DFT-r2SCAN gives α-cobalt sulphate (ferromagnetic) a lattice parameter a of 5.184 Å, a length of lattice vector b of 7.859 Å, a lattice parameter c of 6.499 Å, a ρ_calc of 3.888 g/cm^3 and a mean nearest-neighbour distance of 1.561 Å. In experiments on CoSO4 (Cmcm), a = 5.198 Å (298 K, powder X-ray diffraction, on the paper's own axes). In experiments on CoSO4 (α, Cmcm), the density is 3.86 g/cm³ (298 K, crystallographic).

DFT-PBE gives Sc3CoC4 (Immm) (-1% biaxial strain in the (001) plane) a lattice parameter a of 3.392 Å, a length of lattice vector b of 4.294 Å, a lattice parameter c of 12.02 Å, a ρ_calc of 4.585 g/cm^3, a mean nearest-neighbour distance of 1.863 Å and a min. Co–1NN distance of 2.057 Å. When Sc3CoC4 (high-temperature orthorhombic, Immm) is measured, a = 3.395, b = 4.375, c = 11.997 Å (single crystal, 300 K, single-crystal X-ray diffraction, on the paper's own axes).

DFT-PBEsol gives tetragonal SiO2 (silicon dioxide) (P4_12_12) (at a pressure of 4 GPa) a lattice parameter a of 4.740 Å, a lattice parameter c of 6.431 Å and a ρ_calc of 2.762 g/cm^3. In experiments on SiO2 (P41212) at ambient pressure, a = 4.957, c = 6.89 Å (10 K, diffraction). In experiments on SiO2 (hexagonal) at ambient pressure, the density is 2650 kg/m³ (298 K).

DFT-PBEsol gives Cu6FeGeS8 (F-43m) (at 20 GPa) a lattice parameter a of 9.827 Å, a ρ_calc of 5.363 g/cm^3, a mean nearest-neighbour distance of 2.108 Å, a min. S–1NN distance of 2.038 Å, a longest S bond length in the first coordination shell of 2.171 Å and a relative change in volume ΔV/V_0 of -14.67 %.

DFT-PBEsol predicts that rhombohedral Ce2SnPbO6 (R3) has a lattice parameter a of 6.173 Å, a lattice parameter c of 14.73 Å, a ρ_calc of 7.194 g/cm^3, a mean nearest-neighbour distance of 2.244 Å, a min. O–1NN distance of 2.193 Å and a longest O bond length in the first coordination shell of 2.448 Å.

DFT-PBE gives tetragonal TiTaCo6 (P4/mmm) a lattice parameter a of 3.632 Å, a lattice parameter c of 7.250 Å, a ρ_calc of 10.11 g/cm^3, a mean nearest-neighbour distance of 2.550 Å, a min. Ti–1NN distance of 2.544 Å and a longest Ti bond length in the first coordination shell of 2.568 Å.

DFT-PBE predicts that orthorhombic VMo4 (Fmmm) (-1.5% axial strain in the [100] direction) has a lattice parameter a of 3.085 Å, a length of lattice vector b of 4.464 Å, a lattice parameter c of 22.02 Å, a ρ_calc of 9.523 g/cm^3, a mean nearest-neighbour distance of 2.661 Å and a min. Mo–1NN distance of 2.627 Å.

DFT-PBE gives rhombohedral Al2S3 (aluminium sulphide) (R-3c) a lattice parameter a of 6.073 Å, a lattice parameter c of 16.45 Å, a ρ_calc of 2.846 g/cm^3, a mean nearest-neighbour distance of 2.391 Å, a min. Al–1NN distance of 2.391 Å and a longest Al bond length in the first coordination shell of 2.467 Å. Experiment gives it a density of 2.36 g/cm³ (γ).

DFT-PBE gives GaScN2 (P4/mmm) a lattice parameter a of 3.116 Å, a lattice parameter c of 4.440 Å, a ρ_calc of 5.498 g/cm^3 and a mean nearest-neighbour distance of 2.203 Å.

r2SCAN+D3(BJ) predicts that NbMo3Se8 (Pmm2) has a lattice parameter a of 3.345 Å, a length of lattice vector b of 12.86 Å, a lattice parameter c of 5.794 Å, a ρ_calc of 6.748 g/cm^3, a mean nearest-neighbour distance of 2.537 Å and a min. Mo–1NN distance of 2.533 Å.

PBE+U gives orthorhombic Eu2SmAl (Imma) a lattice parameter a of 7.049 Å, a length of lattice vector b of 10.26 Å and a lattice parameter c of 7.358 Å.

DFT-PBEsol predicts that orthorhombic HfZrGe2Se8 (C222) (at a pressure of 1 GPa) has a lattice parameter a of 7.211 Å, a length of lattice vector b of 12.30 Å, a lattice parameter c of 7.209 Å, a ρ_calc of 5.437 g/cm^3, a mean nearest-neighbour distance of 2.540 Å and a min. Zr–1NN distance of 2.616 Å.